[DFT (PBE)] indium aluminum oxide (InAlO3) in R3c, biaxial ε∥ = +1.5%, (0001) plane: strain along the (0001) plane normal = -0.986 %
[AM05] magnesium sulfide (MgS) in P63mc: computed electronic band gap = 3.47 eV
[PBE+U] calcium lanthanum manganese oxide (Ca2LaMn3O7) in Pmmm: formation energy per atom = -2.59 eV per atom
[DFT (PBE)] strontium tin niobium oxide (Sr2SnNbO6) in P4/mmm: D(E) averaged from about 0.2 eV below to about 0.2 eV above EF = 0.302 states/eV per atom, Hill shear modulus = 73.80 GPa, E_VRH = 181.2 GPa, elastic constant C11 = 238.9 GPa, elastic constant C12 = 30.55 GPa, elastic constant C13 = 54.86 GPa
[r2SCAN+rVV10] Ir: bulk modulus K = 388 GPa [expt.: bulk modulus 355 GPa (fcc, 300 K)]
[GFN1-xTB (tight binding)] MoS2Se2W in Pm, biaxial ε∥ = -1%, (001) plane: harmonic average of the effective mass of holes over crystal directions = 0.732 m₀, strain energy = 2.218 meV atom⁻¹, average in-plane stress (tensile positive) = -1.986 GPa
[r2SCAN meta-GGA] iron silver fluoride (Fe2AgF6) in P42nm: maximum atom-resolved spin moment = 4.150 μ_B
[DFT-LDA] Ga2GeSe4 in R-3m: formation energy per atom = -0.41 eV per atom
[PBE0] rock-salt SrTe in Fm-3m: computed electronic band gap = 3.05 eV [expt.: smallest direct gap 3.6 eV (optical spectroscopy)]
[SCAN] tin zirconium oxide (SnZrO3) in Pm-3m: me* = 0.26 m₀
[DFT (PBE)] As2GaIn2Sb in Imm2, biaxial ε∥ = -1.5%, (001) plane: average volume per atom = 29.3 Å^3/atom
[CHGNet 0.3.0 (machine-learned potential)] cubic perovskite CaMnO3 (remark: not the ground state): energy difference ΔE with respect to the P63/mmc phase = -10.73 meV atom⁻¹
[DFT-LDA] magnesium tin oxide (MgSn3O4) in I4mm (remark: doubtful: it includes the strain energy of another functional's geometry): formation energy per atom = -1.76 eV per atom
[DFT (PBEsol)] CoNi2Cu2 in R-3m: D(E) averaged from about 0.2 eV below to about 0.2 eV above EF = 0.968 states/eV per atom, spin polarisation in the vicinity of the Fermi level = -63.59 %, maximum atom-resolved spin moment = 1.637 μ_B
[r2SCAN meta-GGA] C5Ge in P3m1: formation energy per atom = 0.75 eV per atom
[HSE06 hybrid DFT] barium zirconium titanium oxide (Ba3ZrTi2O9) in P4/mmm, applied [110]–[001] shear of +4.5%: computed direct gap Eg,dir = 3.222 eV